Simulation summary

HSE06 run on alpha-SnS [Pnma] finished: calculated bandgap = 1.28 eV [experiment: band gap 1.1 eV (herzenbergite, indirect)]
HSEsol run on BiP2V3C6, free-standing 2D crystal finished: calculated bandgap = 0.48 eV
PBE run on zinc-blende SiGe(110) surface [F-43m], 15.7 Å film with H-terminated surfaces finished: calculated bandgap = 0.87 eV [experiment: Si0.5Ge0.5 (alloy, amorphous): optical gap 1.45 eV (film, hydrogenated a-Si,Ge:H, about 50 at.% Ge, glow discharge, Tauc plot)]
r2SCAN run on half-Heusler YAuSn(110) surface, 9.4-Å-thick slab finished: calculated bandgap = 0.00 eV
HSE06@PBE run on beta-Ge3N4 finished: calculated bandgap = 3.60 eV
HSE06@PBE run on 3C-SiC [F-43m] finished: calculated bandgap = 2.26 eV [experiment: band gap 2.2 eV (β (cubic, diamond-type))]
PBE run on RuPt intermetallic [C2/m] finished: calculated bandgap = 0.00 eV
HSE06@PBE run on beta-PbO, free-standing 2D crystal, 1 monolayer finished: calculated bandgap = 3.75 eV [experiment: bulk PbO (orthorhombic beta, Pbcm): band gap 2.5 eV]
AM05 run on HfZr3O8 (hafnium zirconium oxide) [C2/m] finished: calculated bandgap = 3.62 eV
PBE0 run on SbI3Cl8 [P-1] finished: calculated bandgap = 2.74 eV
HSEsol run on Ga2TeSe [P3m1] finished: calculated bandgap = 0.87 eV [experiment: GaTe0.5Se0.5 (alloy, monoclinic, C2/m): band gap 1.8 eV (nanostructure, photoluminescence)]
HSE06@PBE run on WMoO6 (tungsten molybdenum oxide) [Pm] finished: calculated bandgap = 3.05 eV